crystal  space group  theory  E_form [eV/atom]  lab value
NaSbP₂S₆  #146  r2SCANh  -0.51  -
bismuth oxyselenide  #139  r2SCAN+D4  -1.10  formation enthalpy -437.7 kJ/mol, or -0.9072 eV/atom (298 K, temperature dependence of measured decomposition pressure)